When hexagonal perovskite NiBaO₃ (ε = -3% along [0001], all other strain components zero) is calculated with HISS+SOC (remark: without LO-TO splitting), the highest zone-center phonon frequency is 725 cm⁻¹.
We ran MACE-MPA-0 (machine-learned potential) on MgAlGaSnAs4 (I-4) (remark: without LO-TO splitting) and found that its highest zone-center phonon frequency is 316 cm⁻¹.
We ran GGA-PBEsol on tetragonal Hf₂Y₂GeSi (P4mm, #99) (remark: without LO-TO splitting) and found that its highest zone-center phonon frequency is 267 cm⁻¹.
When orthorhombic AlGaPSb (I2₁2₁2₁, #24) is calculated with DFT-LDA (remark: without LO-TO splitting), the highest zone-center phonon frequency is 389 cm⁻¹.
When BiScS3 (P21/m) is calculated with MACE-MPA-0 (machine-learned potential) (remark: without LO-TO splitting), the highest zone-center phonon frequency is 365 cm⁻¹.
When Ba2SH2 (P-3m1) (at 3 GPa) is calculated with r²SCAN (remark: without LO-TO splitting), the highest zone-center phonon frequency is 815 cm⁻¹.
When rhombohedral Mg₃S₂Se (R3m, #160) is calculated with SevenNet-0 (machine-learned potential) (remark: without LO-TO splitting), the highest zone-center phonon frequency is 336 cm⁻¹.
We ran r²SCAN on tetragonal Ga₂Ca₃O₆ (I4/mmm, #139) (at a pressure of 3 GPa) (remark: without LO-TO splitting) and found that its highest zone-center phonon frequency is 718 cm⁻¹.
When hexagonal Al₃PdY₃Ge₂ (P6̄2m, #189) is calculated with GGA-PBEsol (remark: without LO-TO splitting), the highest zone-center phonon frequency is 328 cm⁻¹.
When orthorhombic Co₄PdLa (Cmmm, #65) is calculated with MACE-MPA-0 (machine-learned potential) (remark: without LO-TO splitting), the highest zone-center phonon frequency is 242 cm⁻¹.
We ran SG4 on orthorhombic NiFeMn₂ (Pmm2, #25) (at a pressure of 2 GPa) (remark: without LO-TO splitting) and found that its highest zone-center phonon frequency is 341 cm⁻¹.
When orthorhombic IrLi₃O₄ (Cmmm, #65) is calculated with r²SCAN (remark: not the ground state; without LO-TO splitting), the highest zone-center phonon frequency is 714 cm⁻¹.
When monoclinic In₂Ga₂Te₅Se (Cm, #8) is calculated with r2SCAN+D3(BJ) (remark: without LO-TO splitting), the highest zone-center phonon frequency is 249 cm⁻¹.
When TiAl2Si (Cmcm) is calculated with HSE (remark: without LO-TO splitting), the highest zone-center phonon frequency is 436 cm⁻¹.
When ScAgS2 (C2) is calculated with GGA-PBEsol (remark: without LO-TO splitting), the highest zone-center phonon frequency is 316 cm⁻¹.
When Cs2AgAuTe2 (P-6m2) is calculated with r²SCAN (remark: without LO-TO splitting), the highest zone-center phonon frequency is 136 cm⁻¹.
We ran r²SCAN on PtPdCd (C2/m) (on the lattice of PtPdIn) (remark: without LO-TO splitting) and found that its highest zone-center phonon frequency is 181 cm⁻¹.
When ferroelectric orthorhombic HfO₂ (-3% [010] uniaxial strain) is calculated with r²SCAN (remark: without LO-TO splitting), the highest zone-center phonon frequency is 777 cm⁻¹. When unstrained HfO2 (P21/c) is measured, the highest zone-centre phonon is 773 cm⁻¹ (Raman scattering).
We ran PET-OMat-S (machine-learned potential) on orthorhombic MnEuSbF (Pmmn, #59) (at a pressure of 4.5 GPa) (remark: without LO-TO splitting) and found that its highest zone-center phonon frequency is 448 cm⁻¹.
When tetragonal Co₂ZrAs₂ (I4/mmm, #139) is calculated with r²SCAN (remark: without LO-TO splitting), the highest zone-center phonon frequency is 322 cm⁻¹.
When tetragonal Ga₃PAs₂ (I4̄m2, #119) ((001)-plane biaxial strain: +1.2%) is calculated with GGA-PBEsol (remark: without LO-TO splitting), the highest zone-center phonon frequency is 340 cm⁻¹.
We ran rVV10 on hexagonal MnSe₂ (P6₃/mmc, #194) (remark: not the ground state; doubtful: it relaxed to a cell whose proportions differ from the given one's by over 8%; without LO-TO splitting) and found that its highest zone-center phonon frequency is 298 cm⁻¹.
We ran PET-OMat-S+D3(BJ) (machine-learned potential) on Mo2WSe6 (Cm) (at 1 GPa) (remark: without LO-TO splitting) and found that its highest zone-center phonon frequency is 336 cm⁻¹.
We ran rVV10 on PtPdSe4 (C2/m) (+1.5% biaxial strain in the (100) plane) (remark: without LO-TO splitting) and found that its highest zone-center phonon frequency is 205 cm⁻¹.
We ran HSE on rhombohedral Zn₄CdS₃Te₂ (R3m, #160) ((112̄0)-plane biaxial strain: +0.75%) (remark: without LO-TO splitting) and found that its highest zone-center phonon frequency is 326 cm⁻¹.
We ran DFT-LDA on monoclinic CsH₂P (Cm, #8) (remark: without LO-TO splitting) and found that its highest zone-center phonon frequency is 2239 cm⁻¹.
We ran GGA-PBEsol on rhombohedral Zn₂CdMg₂Se₅ (R3m, #160) (+1.5% equibiaxial strain in (0001), other strain components zero) (remark: without LO-TO splitting) and found that its highest zone-center phonon frequency is 306 cm⁻¹.
We ran GGA-PBEsol on GaAl2N3 (I-4m2) (-4.5% uniaxial strain along [001]) (remark: without LO-TO splitting) and found that its highest zone-center phonon frequency is 754 cm⁻¹.
When Ba2As (I4/mmm) (+1.5% biaxial strain in the (100) plane) is calculated with MACE-MPA-0 (machine-learned potential) (remark: without LO-TO splitting), the highest zone-center phonon frequency is 109 cm⁻¹.
When orthorhombic Ir₅Ru (Cmmm, #65) ((001)-plane biaxial strain: +3%) is calculated with HSE (remark: without LO-TO splitting), the highest zone-center phonon frequency is 205 cm⁻¹.
We ran MACE-MPA-0+D3(BJ) (machine-learned potential) on monoclinic ZnCd₃S₃Te (Pm, #6) ((010)-plane biaxial strain: +0.5%) (remark: without LO-TO splitting) and found that its highest zone-center phonon frequency is 282 cm⁻¹.
We ran MACE-MPA-0 (machine-learned potential) on LaSc3S4 (Pm-3m) (-1.5% biaxial strain in the (001) plane) (remark: without LO-TO splitting) and found that its highest zone-center phonon frequency is 369 cm⁻¹.